DFT results

According to DFT-r2SCAN, TiCrC2 [R-3m] has a volume per atom of 9.2 Å³/atom.
According to LAK, tetragonal titanium dihydride has a volume per atom of 7.3 Å³/atom. Experimentally, it has a volume of 7.25 Å³/atom (diffraction).